rhombohedral SrSc$_2$ZrO$_6$ (R32, No. 155) by rSCAN → theoretical band gap 3.60 eV
PtSe2, sheet, -0.5% uniaxial strain in its plane, at right angles to a shortest lattice vector by GGA-PBEsol → theoretical direct gap E$_g$,dir 1.542 eV
monoclinic ordered Ga$_{0.75}$Al$_{0.25}$N (Pm, No. 6), (001) in-plane biaxial strain of -0.75% by GFN1-xTB (tight binding) → average volume per atom 12.7 Å³/atom
chromium thiobromide (CrSBr), nanosheet by HSE06 → theoretical band gap 2.04 eV
trigonal Hg$_6$SSe$_2$Te$_3$ (P3m1, No. 156) by PET-OMat-S (machine-learned potential) (remark: without LO-TO splitting) → highest optical phonon frequency at Γ 226 cm^-1
half-Heusler LiCdP (F-43m, No. 216) by revPBE → directionally averaged hole effective mass (harmonic mean) 0.149 mₑ
orthorhombic AlTaN$_2$O (Fmmm, No. 69) by GGA-PBEsol (remark: doubtful) → DOS within ~0.2 eV of E$_F$ 0.038 states/eV per atom
monoclinic Pb$_7$S$_6$Se (C2/m, No. 12) by r²SCAN → shortest Pb–neighbor distance in the first coordination shell 2.979 angstrom, maximum first-shell bond length around lead 3.058 angstrom
rhombohedral bismuth iron oxide (BiFeO$_3$) (R3c, No. 161) by r²SCAN (remark: not the ground state) → DOS within ~0.2 eV of E$_F$ 0.299 states/eV per atom, spin polarization near the Fermi level -27.62 %, max. atomic spin moment m$_s$ 4.004 μ_B [experiment: ordered moment 3.75 μB (R3c, for Fe)]
orthorhombic TlGaSeTe (Fmmm, No. 69), [100] axis strained uniaxially by +2% by r²SCAN → theoretical band gap 0.85 eV
monoclinic Pt$_3$Ni$_3$GeSi$_2$ (Pm, No. 6) by MACE-MPA-0 (machine-learned potential) → formation energy per atom -0.51 eV per atom
SiO2 (Ima2), +2% biaxial strain in the (001) plane by GGA-PBEsol → average volume per atom 19.1 Å³/atom [experiment: unstrained SiO2 (P3121): volume 12.56 Å³/atom (diffraction)]